At the r2SCAN+D4 level, a neutral rubidium-on-calcium antisite (RbCa) in Rb<sub>2</sub>CaMgSb<sub>2</sub> in P-4m2 (24-atom host supercell) shows a calculated widest gap in the density of states around E<sub>F</sub> of 1.159 eV and a calculated energy gap between occupied and unoccupied states of 0.000 eV.

At the PBEsol level, an antimony substitutional on lead (SbPb) (site 1 of 2) in Pb<sub>3</sub>Cd<sub>2</sub>S<sub>5</sub> in C2/m (on 1 of 9 sublattice sites) shows a calculated widest gap in the density of states around E<sub>F</sub> of 0.720 eV and a calculated energy gap between occupied and unoccupied states of 0.000 eV.

At the HSE06 level, a hafnium substitutional on niobium (HfNb) in lanthanum niobate (LaNbO<sub>4</sub>) in I4<sub>1</sub>/a (on 1 of 8 sublattice sites) shows a calculated widest gap in the density of states around E<sub>F</sub> of 5.241 eV, a calculated energy gap between occupied and unoccupied states of 0.000 eV, a total magnetic moment per cell of 1 Bohr magnetons and a max. atomic spin moment m<sub>s</sub> of 0.133 Bohr magnetons. As measured, undoped LaNbO4 (monoclinic fergusonite, C2/c) has a band gap of 4.35 eV (powder, UV-vis diffuse reflectance).

According to HSE06, an aluminum substitutional on zinc (AlZn) (site 1 of 4) in MgHgZn<sub>4</sub>Te<sub>6</sub> in Cm (12.5% Al doping) has a calculated widest gap in the density of states around E<sub>F</sub> of 1.421 eV and a calculated energy gap between occupied and unoccupied states of 0.000 eV.

According to HSE06, an oxygen substitutional on sulfur (OS) in stannite copper zinc germanium sulfide (on 1 of 16 sublattice sites) has a calculated widest gap in the density of states around E<sub>F</sub> of 1.478 eV and a calculated energy gap between occupied and unoccupied states of 1.478 eV. When undoped Cu2ZnGeS4 (stannite, I-42m) is measured, the band gap is 2.25 eV (300 K, direct).

At the PBEsol level, an oxygen substitutional on nitrogen (ON) (next to 3 Al and 3 In) in Sc<sub>2</sub>InAlN<sub>4</sub> in R3m (on 1 of 16 sublattice sites) shows a calculated widest gap in the density of states around E<sub>F</sub> of 0.928 eV and a calculated energy gap between occupied and unoccupied states of 0.000 eV.

At the HSE06+D3(BJ) level, a palladium substitutional on silicon (PdSi) in orthorhombic silicon diselenide in Ibam (on 1 of 16 sublattice sites) (remark: doubtful) shows a calculated widest gap in the density of states around E<sub>F</sub> of 1.293 eV. In experiments on undoped SiSe2 (phase not stated), the band gap is 2.4 eV.

At the HSE06 level, a neutral titanium-on-vanadium antisite (Ti<sub>V</sub>) in VTiTaO<sub>6</sub> in P4<sub>2</sub>nm (36-atom host supercell) (remark: doubtful: the run may have ended in a false, metastable or unconverged electronic or spin state) shows a calculated widest gap in the density of states around E<sub>F</sub> of 1.546 eV, a calculated energy gap between occupied and unoccupied states of 0.000 eV and a max. atomic spin moment m<sub>s</sub> of 1.838 Bohr magnetons.

At the r2SCAN+D3(BJ)-ATM level, Cl substituting for S (next to 2 In and 1 Sc) in ScInS3 in Cc (1 in 18) shows a calculated widest gap in the density of states around E<sub>F</sub> of 1.893 eV and a calculated energy gap between occupied and unoccupied states of 0.000 eV.

According to DSH, S substituting for Se (site 1 of 4) in In3GaSe4 in P-6m2 (1 in 24) has a calculated widest gap in the density of states around E<sub>F</sub> of 1.624 eV and a calculated energy gap between occupied and unoccupied states of 1.624 eV.

According to HSE06, the neutral hydrogen vacancy (VH) in SrAsH in R3m (48-atom host supercell) has a calculated widest gap in the density of states around E<sub>F</sub> of 1.277 eV and a calculated energy gap between occupied and unoccupied states of 0.000 eV.

At the r2SCAN level, the neutral aluminum vacancy (VAl) (site 3 of 4) in In<sub>2</sub>Al<sub>4</sub>P<sub>5</sub>As in P3m1 (48-atom host supercell) (remark: doubtful: the moment doesn't fit the electron count, so bands are partly filled on this k-mesh) shows a calculated widest gap in the density of states around E<sub>F</sub> of 0.843 eV and a calculated energy gap between occupied and unoccupied states of 0.000 eV.

According to LMBJ, a vanadium substitutional on cadmium in Cd<sub>2</sub>HgTe<sub>3</sub> in C2 (12.5% V doping) has a calculated widest gap in the density of states around E<sub>F</sub> of 0.651 eV and a calculated energy gap between occupied and unoccupied states of 0.651 eV.

According to HSE06, the neutral oxygen vacancy (VO) (3-fold site) in lithium manganese phosphate (LiMnPO<sub>4</sub>) in Cmcm (28-atom host supercell) (remark: not the ground state) has a calculated widest gap in the density of states around E<sub>F</sub> of 4.333 eV, a calculated energy gap between occupied and unoccupied states of 4.333 eV, a total magnetic moment per cell of 20 Bohr magnetons and a max. atomic spin moment m<sub>s</sub> of 4.437 Bohr magnetons.

At the HSE06 level, an aluminum substitutional on cadmium (AlCd) (next to 1 Se and 3 Te) in CdHgSeTe in P2 (on 1 of 6 sublattice sites) shows a calculated widest gap in the density of states around E<sub>F</sub> of 0.308 eV and a calculated energy gap between occupied and unoccupied states of 0.000 eV.

At the PBEsol level, Rb2Na3Br5 in C2/m shows a calculated widest gap in the density of states around E<sub>F</sub> of 3.884 eV and a calculated energy gap between occupied and unoccupied states of 3.884 eV.

According to HSE06, Ba<sub>4</sub>PbSn<sub>3</sub>O<sub>12</sub> in Im-3m (remark: doubtful) has a calculated widest gap in the density of states around E<sub>F</sub> of 1.583 eV.

At the PBEsol level, a hydrogen substitutional on oxygen (HO) (site 3 of 4) in Ag<sub>2</sub>CuAsO<sub>4</sub> in P1 (on 1 of 16 sublattice sites) (remark: doubtful: the moment doesn't fit the electron count, so bands are partly filled on this k-mesh) shows a calculated widest gap in the density of states around E<sub>F</sub> of 0.690 eV and a calculated energy gap between occupied and unoccupied states of 0.000 eV.

At the HSE06 level, a chromium substitutional on manganese (CrMn) in tetragonal potassium manganese fluoride in I4/mcm (on 1 of 8 sublattice sites) (remark: doubtful) shows a calculated widest gap in the density of states around E<sub>F</sub> of 3.408 eV.

According to HSE06, the neutral bismuth vacancy (VBi) (7-fold site) in MnBi<sub>2</sub>Te<sub>4</sub> in P-1 (28-atom host supercell) (remark: not the ground state) has a calculated widest gap in the density of states around E<sub>F</sub> of 0.817 eV, a calculated energy gap between occupied and unoccupied states of 0.000 eV, a total magnetic moment per cell of 17 Bohr magnetons and a max. atomic spin moment m<sub>s</sub> of 4.468 Bohr magnetons. In experiments on undoped MnBi2Te4 (R-3m), the band gap is 0.17 eV (single crystal, 30 K, infrared interband onset).

At the r2SCAN+rVV10 level, an arsenic substitutional on sulfur (AsS) (site 4 of 5) in MgZn<sub>7</sub>S<sub>5</sub>Te<sub>3</sub> in Cm (on 1 of 10 sublattice sites) shows a calculated widest gap in the density of states around E<sub>F</sub> of 1.425 eV and a calculated energy gap between occupied and unoccupied states of 0.000 eV.

According to LDA, BeCdSe<sub>2</sub> in I-42d has a calculated widest gap in the density of states around E<sub>F</sub> of 1.573 eV and a calculated energy gap between occupied and unoccupied states of 1.573 eV.

At the PBEsol level, Sb substituting for As (site 4 of 6) in BaAs2 in Pc (1 in 24) shows a calculated widest gap in the density of states around E<sub>F</sub> of 0.300 eV and a calculated energy gap between occupied and unoccupied states of 0.300 eV.

According to HSE06, Pb<sub>7</sub>S<sub>5</sub>Se<sub>2</sub> in P-1 has a calculated widest gap in the density of states around E<sub>F</sub> of 0.829 eV and a calculated energy gap between occupied and unoccupied states of 0.829 eV.

According to HSE06, ZnIn<sub>13</sub>P<sub>10</sub>As<sub>4</sub> in C2 has a calculated widest gap in the density of states around E<sub>F</sub> of 0.932 eV and a calculated energy gap between occupied and unoccupied states of 0.000 eV.

At the LDA level, a palladium substitutional on cadmium (PdCd) in zinc-blende cadmium telluride (on 1 of 16 sublattice sites) (remark: doubtful) shows a calculated widest gap in the density of states around E<sub>F</sub> of 0.292 eV. Experimentally, undoped CdTe (sphalerite, F-43m) has a band gap of 1.5 eV (at Γ).

At the HSE12s level, KCuS in Pnma shows a calculated widest gap in the density of states around E<sub>F</sub> of 3.260 eV and a calculated energy gap between occupied and unoccupied states of 3.260 eV.

At the sX-LDA level, Se substituting for I (6-fold site) in AgHgSI in Pmma (1 in 8) shows a calculated widest gap in the density of states around E<sub>F</sub> of 1.205 eV, a calculated energy gap between occupied and unoccupied states of 0.425 eV, a total magnetic moment per cell of 1 Bohr magnetons and a max. atomic spin moment m<sub>s</sub> of 0.454 Bohr magnetons.

According to HSE06, a tin substitutional on arsenic (SnAs) (next to 3 Ga and 1 In) in InGa<sub>3</sub>As<sub>2</sub>Sb<sub>2</sub> in Cm (12.5% Sn doping) has a calculated widest gap in the density of states around E<sub>F</sub> of 0.527 eV and a calculated energy gap between occupied and unoccupied states of 0.000 eV.

At the HSE06 level, a germanium substitutional on phosphorus (GeP) in LiMnPO<sub>5</sub> in P-1 (on 1 of 4 sublattice sites) shows a calculated widest gap in the density of states around E<sub>F</sub> of 2.268 eV, a calculated energy gap between occupied and unoccupied states of 2.268 eV, a total magnetic moment per cell of 1 Bohr magnetons and a max. atomic spin moment m<sub>s</sub> of 2.611 Bohr magnetons.

According to DD-PBE0, Mg<sub>4</sub>CdZnO<sub>6</sub> in C2/m has a calculated widest gap in the density of states around E<sub>F</sub> of 5.130 eV and a calculated energy gap between occupied and unoccupied states of 5.130 eV.

According to r2SCAN, Cu substituting for Ni in MgTiNi2Sb2 in I-42d (1 in 8) has a calculated widest gap in the density of states around E<sub>F</sub> of 0.379 eV and a calculated energy gap between occupied and unoccupied states of 0.000 eV. Experimentally, undoped MgTiNi2Sb2 (alloy, F-43m) has a band gap of 0.22 eV (thermal activation of electrical conductivity).